Computed values

Within optB88-vdW, SiTaZr (No. 46) is found to have a density of states within about 0.2 eV of the Fermi level of 0.556 states/eV per atom.
Within GGA-PBEsol, an isolated sheet of Ga₂SeTe₂ (lattice fixed to that of Sc₂SeTe₂) is found to have a density of states within about 0.2 eV of the Fermi level of 0.451 states/eV per atom.
ReSe₃TeZr (No. 156) (under 6 GPa) was studied in rev-vdW-DF2, where its density of states within about 0.2 eV of the Fermi level equals 0.895 states/eV per atom.
Within GGA-PBEsol, CCrNNb (No. 156) ((112̄0)-plane biaxial strain: +2%) is found to have a density of states within about 0.2 eV of the Fermi level of 0.201 states/eV per atom, an energy relative to the unstrained cell of 16.14 meV/atom and a mean in-plane stress, positive in tension of 13.56 GPa.
Ba₂FeNbO₆ (No. 123) was studied in DFT-LDA (remark: not the ground state), where its density of states within about 0.2 eV of the Fermi level equals 0.263 states/eV per atom, its spin polarisation near the Fermi level equals -39.12 % and its largest spin moment on one atom equals 3.229 μB.
Within GGA-PBE, Ni (No. 229) is found to have a density of states within about 0.2 eV of the Fermi level of 1.661 states/eV per atom, a mean Fermi velocity of 2.668 10⁵ m/s, a spin polarisation near the Fermi level of -64.67 %, a largest spin moment on one atom of 0.541 μB and an energy relative to the fcc structure of 94.79 meV/atom. Experiment gives Ni (Fm-3m) an ordered moment of 0.6 μB (for Ni, reduced to saturation at 0 K).
FeB-type NiY (No. 62) ((100)-plane biaxial strain: +0.75%) was studied in GGA-PBEsol, where its density of states within about 0.2 eV of the Fermi level equals 0.750 states/eV per atom, its energy relative to the unstrained cell equals 0.777 meV/atom and its mean in-plane stress, positive in tension equals 0.808 GPa.
Co₂Ga₂Hf (No. 139) was studied in GGA-PBE, where its density of states within about 0.2 eV of the Fermi level equals 0.520 states/eV per atom.
Within r2SCAN meta-GGA, ZnGeN2 (P-6m2) (on the lattice of ZnSiN2) is found to have a density of states within about 0.2 eV of the Fermi level of 0.255 states/eV per atom and a mean Fermi velocity of 4.497 10⁵ m/s.
Within r2SCAN meta-GGA, Ru₂SnTa (No. 225) (lattice fixed to that of Ru₂FeSn) is found to have a density of states within about 0.2 eV of the Fermi level of 1.003 states/eV per atom, a mean Fermi velocity of 2.441 10⁵ m/s, an elastic constant C11 of 269.2 GPa, an elastic constant C12 of 371.6 GPa and an elastic constant C44 of 118.0 GPa.
Within optB88-vdW, D022 Pt₃V (No. 139) (-3% strain along [110], no Poisson relaxation) is found to have a density of states within about 0.2 eV of the Fermi level of 0.861 states/eV per atom, a mean Fermi velocity of 3.353 10⁵ m/s, a spin polarisation near the Fermi level of 26.72 % and a largest spin moment on one atom of 0.550 μB. Experimentally, unstrained Pt3V (phase not stated) has an ordered moment of 1 μB (for V, 1.7 K, atomically ordered).
Within PBE+D3, S₂Sb₂Te (No. 139) (remark: doubtful) is found to have a density of states within about 0.2 eV of the Fermi level of 0.150 states/eV per atom.
Within r2SCAN+D3(BJ), ordered Hf₀.₂Ti₀.₈N (No. 166) (uniaxial strain ε = +1.5% along [112̄0]) is found to have a density of states within about 0.2 eV of the Fermi level of 0.406 states/eV per atom.
Within GGA-PBEsol, SnSi3C2Ge2 (Pmm2) is found to have a density of states within about 0.2 eV of the Fermi level of 0.224 states/eV per atom.
B20 MnSi (No. 198) ((111)-plane biaxial strain: +2%) was studied in DFT-LDA, where its density of states within about 0.2 eV of the Fermi level equals 0.772 states/eV per atom, its spin polarisation near the Fermi level equals -28.42 % and its largest spin moment on one atom equals 1.226 μB. Experimentally, unstrained MnSi (B20, P213) has an ordered moment of 0.4 μB (for Mn, approximate, low-temperature helical phase).
MoN₂Nb (No. 123) was studied in RPBE, where its density of states within about 0.2 eV of the Fermi level equals 0.650 states/eV per atom and its mean Fermi velocity equals 5.321 10⁵ m/s.
CoNi₃O₄ (No. 65) (uniaxial strain ε = +1% along [001]) was studied in r2SCAN+rVV10 (remark: doubtful: the run may have ended in a false, metastable or unconverged electronic or spin state), where its density of states within about 0.2 eV of the Fermi level equals 0.398 states/eV per atom and its spin polarisation near the Fermi level equals -99.68 %.
Within GGA-PBEsol, MnP-type NiSi (Pnma) is found to have a density of states within about 0.2 eV of the Fermi level of 0.263 states/eV per atom.
Within GGA-PBE, NbO₆Pb₂Ti (No. 123) is found to have a density of states within about 0.2 eV of the Fermi level of 0.254 states/eV per atom.
Bi₂S₃Sb (No. 164) was studied in GGA-PBEsol, where its density of states within about 0.2 eV of the Fermi level equals 0.503 states/eV per atom.
AgCu₂Ni (No. 10) was studied in r2SCAN meta-GGA, where its density of states within about 0.2 eV of the Fermi level equals 0.506 states/eV per atom and its mean Fermi velocity equals 5.079 10⁵ m/s.
Within r2SCAN meta-GGA, ordered Hf₀.₂₅Zr₀.₅Ti₀.₂₅Si (No. 25) (under 9 GPa) (remark: doubtful: the cell's symmetry or starting geometry may have kept it from a lower structure) is found to have a density of states within about 0.2 eV of the Fermi level of 0.431 states/eV per atom.
CuGa₆Pt (No. 187) was studied in GGA-PBEsol (remark: doubtful), where its density of states within about 0.2 eV of the Fermi level equals 0.408 states/eV per atom.
Within r2SCAN+rVV10, Ta2WCN2 (Amm2) (+1.5% uniaxial strain along [010]) is found to have a density of states within about 0.2 eV of the Fermi level of 0.129 states/eV per atom, an energy relative to the unstrained cell of 3.514 meV/atom and a uniaxial stress, positive in tension of 6.737 GPa.
tetragonal C₂La (+1.6% strain along [001], no Poisson relaxation) was studied in GGA-PBE, where its density of states within about 0.2 eV of the Fermi level equals 0.362 states/eV per atom, its mean Fermi velocity equals 6.922 10⁵ m/s, its energy relative to the unstrained cell equals 4.349 meV/atom and its uniaxial stress, positive in tension equals 4.883 GPa.
Within DFT-LDA, BN₂Sc (No. 187) is found to have a density of states within about 0.2 eV of the Fermi level of 0.369 states/eV per atom and a mean Fermi velocity of 1.754 10⁵ m/s.
Within GGA-PBE, B2 AlRh (No. 221) (under 2.5 GPa) is found to have a density of states within about 0.2 eV of the Fermi level of 0.276 states/eV per atom and a mean Fermi velocity of 5.606 10⁵ m/s.
GeSiTaTi (No. 25) was studied in GGA-PBEsol, where its density of states within about 0.2 eV of the Fermi level equals 0.476 states/eV per atom.
Within optB88-vdW, LiAg2Al (Fm-3m) is found to have a density of states within about 0.2 eV of the Fermi level of 0.277 states/eV per atom, a mean Fermi velocity of 12.03 10⁵ m/s, a shear modulus (Hill average) of 32.24 GPa, a Young's modulus (Hill average) of 84.56 GPa, an elastic constant C11 of 95.04 GPa and an elastic constant C12 of 64.51 GPa.
CsCl-type CoTi was studied in GGA-PBE, where its density of states within about 0.2 eV of the Fermi level equals 0.858 states/eV per atom, its mean Fermi velocity equals 3.482 10⁵ m/s, its spin polarisation near the Fermi level equals 47.14 % and its largest spin moment on one atom equals 0.964 μB.
Within GGA-PBEsol, BiSe (No. 225) (under 3 GPa) is found to have a density of states within about 0.2 eV of the Fermi level of 0.682 states/eV per atom and a mean Fermi velocity of 10.42 10⁵ m/s.
Within r2SCAN+rVV10, beta-Cr₂N ((0001)-plane biaxial strain: -0.75%) is found to have a density of states within about 0.2 eV of the Fermi level of 0.990 states/eV per atom.